First-principles data

With GGA-PBE, we obtain for a cubic strontium fluoride(110) slab (6.1 Å thick layer) a surface energy of 0.70 J/m². Experimentally, SrF2 (fluorite, Fm-3m) has a surface energy of 0.356 J/m² (controlled cleavage). With r²SCAN, we obtain for the (110) surface of Mg3Zn2O5 [I4/mmm] (8.6 Å film) (remark: doubtful: it includes the strain energy of another functional's geometry) a surface energy of 1.06 J/m². With GGA-PBE, we obtain for antiperovskite potassium auride oxide a volume of 30.3 Å³ per atom. Experimentally, K3AuO (Pm-3m) has a volume of 28.78 Å³/atom (diffraction). Calculations on NaLiY2Se4 [C2/m] with HSE06@PBE yield a calculated band gap of 2.64 eV. Calculations on a rhombohedral Zr$_{2}$CN(11-20) slab [R-3m] (8.2 Å thick layer) with GGA-PBEsol yield a mean distance to the nearest neighbour of 2.202 Å, a distance between the film's outermost nuclei of 6.472 Å and a shortest distance between two atoms of 2.156 Å. Calculations on the (010) surface of HfZrTiN3 [Imm2] (6.7 Å film) with LDA yield a work function of 2.72 eV. Calculations on a perovskite calcium manganite(100) slab [Pnma] (7.9 Å thick layer) with GGA-PBEsol (remark: not the ground state) yield an electron affinity of 5.26 eV. Calculations on rhombohedral In$_{2}$Ga$_{2}$As$_{3}$Sb [R3m] with GGA-PBEsol yield an elastic constant C44 of 25.93 GPa, a Poisson's ratio (Hill average) of 0.281, a Vickers hardness (empirical estimate) of 4.410 GPa, a longitudinal speed of sound in a polycrystal of 4.166 km/s, a transverse speed of sound in a polycrystal of 2.301 km/s and an elastic Debye temperature of 254.7 K. With WC, we obtain for the (11-20) surface of NbS [P-6m2] (6.5 Å film) (remark: doubtful: it includes the strain energy of another functional's geometry) a surface energy of 1.45 J/m². Calculations on an orthorhombic SrCu$_{2}$O$_{3}$(100) slab [Pmmn] (5.9 Å thick layer) with AM05 (remark: doubtful: it includes the strain energy of another functional's geometry) yield a surface energy of 1.01 J/m². With PW91, we obtain for orthorhombic TaTi$_{3}$Si$_{4}$ [Pmmm] a formation energy of -0.43 eV per atom. With AM05, we obtain for triclinic HfTiV$_{2}$O$_{8}$ [P1] (remark: doubtful: it includes the strain energy of another functional's geometry) a formation energy of -2.72 eV per atom. With GGA-PBEsol, we obtain for a hcp nickel(10-10) slab [P6$_{3}$/mmc] (8.5 Å thick layer) a work function of 5.10 eV. In experiments on Ni (fcc, Fm-3m), the work function is 5 eV (photoelectric). Calculations on a neutral Cu vacancy in La2CuO4 [Cmce] (28-atom cell, from the pure elements) with GGA-PBE yield a formation energy of 0.74 eV. Calculations on CuPt-ordered Ga$_{2}$PAs with LDA yield a highest zone-centre vibration of the computed cell of 379.0 cm⁻¹. Calculations on a neutral $\mathrm{As_{Cd}}$ center in monoclinic Cd$_{2}$Sn$_{2}$AsP$_{3}$ [C2] (32-atom simulation cell) with GGA-PBE (remark: doubtful) yield a net spin moment of the cell of 0.231 μB and a largest spin moment on one atom of 0.025 μB. With GGA-PBEsol, we obtain for a ferroelectric sodium nitrite(100) slab (3.5 Å thick layer) an electron affinity of 2.91 eV. Calculations on CdGeN2 [P3m1] with PET-OMAD-S (machine-learned potential) yield a bulk modulus of 127 GPa. Calculations on a rhombohedral Mg$_{3}$ZnO$_{4}$(11-20) slab [R-3m] (4.5 Å thick layer) with GGA-PBEsol yield a calculated band gap of 0.65 eV. Calculations on HfCdCl6 [R-3m, rhombohedral] with rev-vdW-DF2 yield a lattice constant a of 12.11 Å, a lattice constant c of 6.554 Å, a density of 3.014 g/cm³, a mean distance to the nearest neighbour of 2.487 Å and a mean distance from Cd to its 6 nearest neighbours of 2.669 Å. With rigid-ion Morse (force field), we obtain for an orthorhombic calcium titanate(100) slab (10.9 Å thick layer) a surface energy of 1.69 J/m². With HSE06@PBE, we obtain for a rhombohedral SnSiC$_{2}$(11-20) slab [R3m] (6.7 Å thick layer) an electron affinity of 4.35 eV. Calculations on an orthorhombic Si$_{3}$Ge(010) slab [Imm2] (19.3 Å thick hydrogen-passivated film) with GGA-PBE yield a distance between the film's outermost nuclei other than H of 16.85 Å and a shortest distance between two atoms other than H of 2.355 Å. Calculations on a hexagonal Pd$_{6}$Ge$_{2}$Si(10-10) slab [P-62m] (5.8 Å thick layer) with GGA-PBE yield a work function of 4.59 eV. Calculations on tetragonal K$_{2}$LaScNb$_{4}$O$_{12}$ [I4/mmm] with SevenNet-0 (machine-learned potential) yield a volume of 13.3 Å³ per atom. With GGA-PBE, we obtain for a trigonal Ga$_{2}$PSb(11-20) slab [P3m1] (8.3 Å thick layer) an electron affinity of 3.87 eV. With GGA-PBE, we obtain for a cubic rubidium selenide(111) slab (13.8 Å thick layer) a calculated band gap of 1.71 eV. Calculations on trigonal Ni$_{3}$PtO$_{8}$ [P-3m1] with GGA-PBE yield a calculated band gap of 0.61 eV. Calculations on a $\mathrm{Sb_{Se}}$ center (next to 3 Mo) in hexagonal NbMoSe$_{4}$ [P-6m2] (doped with 25% antimony) with r²SCAN+rVV10 yield a density of states within about 0.4 eV of the Fermi level of 0.749 states/eV per atom. With r²SCAN, we obtain for monoclinic AlIn$_{2}$NP$_{2}$ [Pm] a density of 4.648 g/cm³, a mean distance to the nearest neighbour of 2.234 Å, a lattice constant a of 6.684 Å, a lattice constant b of 3.812 Å, a lattice constant c of 9.327 Å and a β of the conventional cell of 91.14 °. Calculations on rhombohedral Mg$_{2}$SnGeO$_{6}$ [R3] with GGA-PBEsol yield a lattice constant a of 5.132 Å and a lattice constant c of 13.85 Å. With r²SCAN, we obtain for a t-zirconia(100) slab (5.4 Å thick layer) an electron affinity of 1.92 eV. Experiment gives ZrO2 (phase not stated) an electron affinity of 2.07 eV.